trigonal HfMoN (space group P3m1, trigonal) by TPSS → ΔE$_f$ -0.81 eV per atom
RhCo (space group P-6m2) by PBEsol (remark: doubtful: it includes the strain energy of another functional's geometry) → ΔE$_f$ 0.09 eV per atom
hexagonal Ta$_3$CrC$_2$ (space group P6$_3$/mmc, hexagonal) by PBEsol → ΔE$_f$ -0.33 eV per atom
orthorhombic Zn$_7$S$_3$Se$_2$Te$_2$ (space group Imm2, orthorhombic) by PBE → ΔE$_f$ -0.65 eV per atom
trigonal Cd$_2$BeS$_2$Se (space group P3m1, trigonal) by PBE+D3(BJ) → ΔE$_f$ -0.61 eV per atom
PtNi3Ga4 (space group Cmmm) by SevenNet-0 (machine-learned potential) (remark: doubtful: it relaxed to a cell whose proportions differ from the given one's by over 8%) → ΔE$_f$ -0.41 eV per atom
monoclinic InB$_2$AsBi$_2$ (space group Cm, monoclinic) by PBE → ΔE$_f$ 0.49 eV per atom
La5YO9 (space group P3m1) by AM05 → ΔE$_f$ -3.49 eV per atom
tetragonal SiTi (space group I-4m2, tetragonal) by LAK → ΔE$_f$ -0.17 eV per atom; vs measured: SiTi (orthorhombic, Pnma): formation enthalpy = -39.2 kcal/mol
trigonal GaBPSb (space group P3m1, trigonal) by PBEsol+D3(BJ) → ΔE$_f$ 0.00 eV per atom
hexagonal TaWTiN$_3$ (space group P-62m, hexagonal) by PBE (remark: doubtful: it includes the strain energy of another functional's geometry) → ΔE$_f$ -1.24 eV per atom
cubic Mg$_3$Ni$_2$Ga (space group Fd-3m, cubic) by PBE → ΔE$_f$ -0.31 eV per atom
tetragonal In$_2$AsSb (space group P4mm, tetragonal), started as P4mm by PBE+rVV10L → ΔE$_f$ 0.00 eV per atom
orthorhombic AgCo$_2$Sn (space group Pmm2, orthorhombic) by PBE → ΔE$_f$ 0.33 eV per atom
rhombohedral Ni$_4$GeSi$_3$ (space group R3, rhombohedral) by SevenNet-0 (machine-learned potential) → ΔE$_f$ -0.39 eV per atom
cubic BaSrFeBiO$_6$ (space group F-43m, cubic) by PBEsol → ΔE$_f$ -1.96 eV per atom
cubic Zr$_3$TiO$_8$ (space group Pm-3m, cubic) by RPBE (remark: doubtful: it includes the strain energy of another functional's geometry) → ΔE$_f$ -3.02 eV per atom
HfVSiGe (space group Pmm2) by PET-OMat-S (machine-learned potential) → ΔE$_f$ -0.26 eV per atom
cubic CsTlF$_3$ (space group Pm-3m, cubic) by PBE+D3(BJ) → ΔE$_f$ -2.24 eV per atom
NaLiTaNbO6 (space group R3) by PW91 (remark: doubtful: it includes the strain energy of another functional's geometry) → ΔE$_f$ -2.70 eV per atom
L11 CuNi by LDA → ΔE$_f$ 0.00 eV per atom
monoclinic hafnium dioxide (space group P2$_1$/c, monoclinic) by PBEsol → ΔE$_f$ -3.67 eV per atom; vs measured: formation enthalpy = -1145 kJ/mol (298 K, Barin thermochemical tables)
hexagonal AlNbC$_2$ (space group P-6, hexagonal) by PET-OMat-S (machine-learned potential) → ΔE$_f$ 0.46 eV per atom
tetragonal HfZr$_2$TiSe$_8$ (space group P-4m2, tetragonal) by PBE → ΔE$_f$ -0.98 eV per atom
trigonal MnZn$_7$O$_8$ (space group P3m1, trigonal) by PBE+U → ΔE$_f$ -1.80 eV per atom
monoclinic Hf$_4$Zr$_4$C$_3$N$_5$ (space group Cm, monoclinic) by r²SCAN+SOC (remark: doubtful: it includes the strain energy of another functional's geometry) → ΔE$_f$ -1.66 eV per atom
Cu2Ga3Al3 (space group P-4m2) by PBEsol → ΔE$_f$ 0.00 eV per atom
LuVMn6O12 (space group C2/m) by PBE+U → ΔE$_f$ -2.24 eV per atom
Cd7S2Se5 (space group Immm), Immm order with 48% unlike pairs by PBE → ΔE$_f$ -0.48 eV per atom
triclinic nickel(II) metavanadate by PBEsol → ΔE$_f$ -2.01 eV per atom
hexagonal PdSi (palladium monosilicide) (space group P6$_3$/mmc, hexagonal) by PBE → ΔE$_f$ -0.38 eV per atom; vs measured: PdSi (Pnma): formation enthalpy = -57.7 kJ/mol (298 K)
wurtzite SiGe (space group P6$_3$mc, hexagonal) by PBE → ΔE$_f$ 0.04 eV per atom